Simulation summary

formula; symmetry; system; observed; theory; remark; result
CsRbCdSnTe4; I222; -; -; r2SCAN+rVV10; -; "mass density 5.32 g/cm³; energy relative to the most stable decomposition products 4 meV per atom; cohesive energy 2.86 eV/atom"
Sc18C2O6N9H; Pmmm; -; -; r2SCAN meta-GGA; -; theoretical energy gap 0.00 eV
Ni17O24; P2/m; -; -; r2SCAN+U; -; formation energy -0.97 eV/atom
Ir3SbTe2; P-3m1; -; -; r2SCAN+D4; -; "G-modulus 21 GPa; elastic modulus (E) 60 GPa"
CuTi2O5; C2/c; -; -; r2SCAN+U; without scattering by spins; "lattice thermal conductivity along the a axis at room temperature from the Boltzmann transport equation with r2SCAN+U 5.07 W m⁻¹ K⁻¹; lattice thermal conductivity along the b axis at room temperature (BTE, r2SCAN+U) 4.85 W m⁻¹ K⁻¹; κph ∥ c (300 K, BTE, r2SCAN with Hubbard U) 6.71 W m⁻¹ K⁻¹; largest eigenvalue of κ_lat (r2SCAN+U, phonon BTE, T = 300 K) 6.72 W m⁻¹ K⁻¹; average lattice thermal conductivity of the isotopically pure crystal at room temperature (BTE, r2SCAN+U) 5.46 W m⁻¹ K⁻¹"
YZr3S6; C2/m; -; -; r2SCAN+rVV10; -; formation energy -2.00 eV/atom
Ba3Mg2Cd3; P63/mcm; -; -; r2SCAN meta-GGA; -; theoretical energy gap 0.00 eV
ordered W0.75Mo0.25Se2; P-6m2; -; -; r2SCAN's bands fitted to HSE06's (with spin-orbit coupling); -; E_CBM − E_VBM of the bands used (HSE06+SOC) 1.32 eV
ScNb4C4N; P3m1; -; -; r2SCAN meta-GGA; -; compression modulus 285 GPa
AlGeSe; R-3m; -; -; HSE06 with spin-orbit coupling where it matters; -; electron effective mass m* 0.55 m0
beta-V2O5; -; -; V2O5 (Pmmn): band gap = 2.3 eV; DD-r2SCANH; -; theoretical energy gap 3.14 eV
BeMn(BO3)2; R-3; -; -; r2SCAN+U; -; "mass density 3.94 g/cm³; energy relative to the most stable decomposition products 182 meV per atom"
PbRe2O8; P-3m1; -; -; HSE06 hybrid DFT; -; average in-plane hole effective mass (HSE06) 1.97 m0
Sr16Al8Ta3Nb5O48; P4/mmm; -; -; HSE06 hybrid DFT; -; formation energy -3.13 eV/atom
Ti2SnC MAX phase; P63/mmc; -; shear modulus = 83.9 GPa, Young's modulus = 207.4 GPa; DFT (PBEsol); -; "G-modulus 101 GPa; elastic modulus (E) 248 GPa"
MgSnN2; R-3m; -; -; r2SCAN meta-GGA; -; average volume per atom 11.2 Å³/atom
PtRe2O6; P-31m; -; -; r2SCAN meta-GGA; -; theoretical energy gap 0.27 eV
Ca2PbS3; P-3m1; -; -; r2SCAN meta-GGA; -; ion-clamped dielectric constant (r²SCAN) 6.02
LuScPt2Sb2; P-4m2; -; -; r2SCAN meta-GGA; -; formation energy -1.30 eV/atom
Cu4TiTeSe3; R3m; temperature: 300; -; r2SCAN meta-GGA; -; "lattice contribution to the thermal conductivity at room temperature, maximized over direction (Boltzmann equation, r2SCAN functional) 3.36 W m⁻¹ K⁻¹; direction-averaged phonon thermal conductivity of the isotopically pure crystal at room temperature from the Boltzmann transport equation with r2SCAN 3.32 W m⁻¹ K⁻¹; 4-phonon to total scattering rate ratio for heat-carrying modes (phonon BTE, r2SCAN, 300 K) 11.5 %; phonon mean free path at 50% cumulative lattice thermal conductivity at room temperature (BTE, r2SCAN) 117.8 nm; aa component of the lattice thermal conductivity tensor at room temperature (BTE with r2SCAN force constants) 3.36 W m⁻¹ K⁻¹; lattice contribution to the thermal conductivity along b at room temperature (Boltzmann transport, r2SCAN meta-GGA) 3.36 W m⁻¹ K⁻¹"
K6SrI8; Fm-3m; temperature: 300; -; Boltzmann equation in PET-MAD, on a structure that the potential relaxed and DFT didn't; -; mode-averaged relative phonon linewidth ⟨Γ/ω⟩ (MLFF + BTE, 300 K) 5.49 %
Na2PdH4; Cmce; -; -; r2SCAN+rVV10; -; "G-modulus 23 GPa; elastic modulus (E) 56 GPa"
TiNiCu2; I4/mmm; (001) facet, NM calculation; -; r2SCAN meta-GGA; -; surface energy per unit area 2.05 J/m^2
ordered W0.5Mo0.5O3; Pc; -; -; r2SCAN+U; -; average volume per atom 13.5 Å³/atom